Calculated properties

- rhombohedral BaIrNiCu [R3m]: rMS-RPBEl calculated band-gap energy 0.00 eV
- monoclinic Pd₄Au₃Sn₂ (010) [C2/m], 8.3 Å film: HISS calculated band-gap energy 0.00 eV
- ilmenite-type ZnSnO₃ (112̄0), 10.6 Å film: BEEF-vdW calculated band-gap energy 1.56 eV [experimental value: bulk ZnSnO3 (R-3): band gap 3.7 eV (powder, optical absorption)]
- monoclinic Mg₂Zr₆Co₃Ru₅ [Pm]: PBEsol calculated band-gap energy 0.00 eV
- tetragonal MgYSc (100) [P4/nmm], 8.4 Å film: r²SCAN+rVV10 calculated band-gap energy 0.00 eV
- hexagonal Cu₆InSn (112̄0) [P6̄m2], 13.6 Å film: HSE06 calculated band-gap energy 0.00 eV
- orthorhombic TiVO₄ (100) [Pmma], 3.8 Å film: r²SCAN+D3(BJ)-ATM calculated band-gap energy 0.00 eV
- Sc4Ir2Rh [R-3m], (0001) surface, 21.9 Å film: OFR2 calculated band-gap energy 0.00 eV